Simulation summary

| crystal | space group | case | functional | remark | result | measured |
|---|---|---|---|---|---|---|
| GeAsSe | Pnna | uniaxial strain ε = +4.5% along [100] | TPSSh | - | computed direct gap E_g,dir 2.134 eV | - |
| C34H28N4 | C2/m | pressure: 6 GPa | HSE06+D3(BJ) | - | cell volume per atom 7.6 Å3/atom | C34H28N4 (C2/m) at ambient pressure: volume 10.25 Å³/atom (296 K, diffraction) |
| W2Ru3IrCo2 | Pmm2 | - | r2SCAN | - | enthalpy of formation -0.02 eV/atom | - |
| Au4MnGa | Cmmm | - | MACE-MPA-0 (machine-learned potential) | without LO-TO splitting | maximum zone-center phonon frequency (no LO-TO splitting) 184 1/cm | - |